With vdW-DF2, we obtain for cubic Ru3Ta (Pm-3m) a N(E) within ~0.2 eV of EF of 1.104 states/eV per atom and a mean Fermi speed of 4.913 10⁵ m/s.
With PBEsol+D3, we obtain for cubic aurous sulfide (Pn-3m) (-1% biaxial strain in the (001) plane) an average volume per atom of 23.4 Å^3/atom. As measured, unstrained Au2S (Pn-3m) has a volume of 21.09 Å³/atom (diffraction).
Calculations on WC-type molybdenum phosphide (+1.6% uniaxial strain along [0001]) with LDA (VWN) yield a ρλ perpendicular to the c-axis of 12.57 10⁻¹⁶ Ω m² and a ρλ along the c-axis of 8.926 10⁻¹⁶ Ω m².
Calculations on NbZrTi2N4 (P4/mmm) with DFT (PBE) yield a N(E) within ~0.2 eV of EF of 0.408 states/eV per atom.
Calculations on hexagonal Cu2TaZr (P-6m2) with r2SCAN+SOC yield an average volume per atom of 16.2 Å^3/atom.
Calculations on tetragonal Cd2MgS3 (I-4m2) with DFT (PBEsol) yield a ρ_calc of 3.981 g/cm3, an average nearest-neighbor distance of 2.486 angstrom, a unit cell dimension a of 4.092 angstrom, a lattice parameter c of 17.20 angstrom and a mean S-site bond distance (CN = 4) of 2.499 angstrom.
With DFT (PBEsol), we obtain for orthorhombic Al6TaW (Cmmm) a bulk resistivity at room temperature of 48.2 micro-ohm cm.
With PBEsol on HSE06 bands+SOC, we obtain for trigonal AlN2Sc (P3m1) (+1.6% biaxial strain in the (0001) plane) an isotropic average of the electron mobility at T = 300 K of 292.2 cm² V⁻¹ s⁻¹, an average electron mobility in the strained plane at 300 K of 366.6 cm² V⁻¹ s⁻¹, an electron mobility μ⊥ (perpendicular to the strained plane, T = 300 K) of 143.3 cm² V⁻¹ s⁻¹, a μh (300 K, directional average) of 11.44 cm² V⁻¹ s⁻¹, an average μh in the strain plane at 300 K of 3.911 cm² V⁻¹ s⁻¹ and a component of the hole mobility tensor normal to the strained plane at 300 K of 26.50 cm² V⁻¹ s⁻¹.